Calculated properties

[DFT (PBE)] Fe6CdSb4 [P-6m2]: largest local spin magnetic moment μ_spin = 2.380 μ_B
[PET-OMat-S (machine-learned potential)] CoAgAl2 [P4/mmm], -3.6% biaxial strain in the (001) plane (remark: without LO-TO splitting): ω_max(Γ) = 305 cm^-1
[PET-OMat-S (machine-learned potential)] Ta4CN [P31m]: mean atomic volume = 13.7 Å³ per atom
[PET-OMat-S (machine-learned potential)] ordered In0.5Al0.5Sb [R3m], +2.25% shear, axes [1-100] and [0001]: frequency of the lowest Γ-point optical mode (negative values denote imaginary frequencies) = 35.68 cm^-1
[r2SCAN meta-GGA] Hf3ZrO8 [Amm2], +1.6% biaxial strain in the (100) plane, other dimensions held: average distance from each atom to its closest neighbor = 2.056 Å, smallest first-neighbour distance of hafnium = 2.045 Å, first-shell Hf bond distance (max.) = 2.066 Å
[MS2] CuAl2-type CrSb2 [I4/mcm], spins alternating (001) planes: total magnetic moment per atom = 0.00 μB/atom [measured: CrSb2 (I4/mcm): saturation moment per atom 0.4 μB (saturation moment)]
[DFT (PBE)] rutile tin dioxide [P42/mnm], ε_biax = +3% in the (001) plane: frequency of the lowest Γ-point optical mode (negative values denote imaginary frequencies) = 131.0 cm^-1
[DFT (PBE)] ZrPtSe4, two-dimensional crystal: average distance from each atom to its closest neighbor = 2.574 Å, out-of-plane distance between the outermost atoms = 3.341 Å, a = 6.497 Å, b-axis lattice constant = 7.215 Å, mean Zr-site bond distance (CN = 6) = 2.692 Å
[DFT (PBE)] antiperovskite Sc3InN [Pm-3m]: mean atomic volume = 17.9 Å³ per atom [measured: volume 17.60 Å³/atom (diffraction)]
[PBE+D3(BJ)] AlB7N8 [Cm], at 1 GPa: electron effective mass m* = 1.93 m_0
[DFT (PBEsol)] ordered Cd0.5Hg0.5Se [P3m1]: frequency of the lowest Γ-point optical mode (negative values denote imaginary frequencies) = 25.73 cm^-1
[DFT (PBE)] Ta2NbC3 [P-6] (remark: doubtful: it includes the strain energy of another functional's geometry): formation enthalpy = -0.13 eV/atom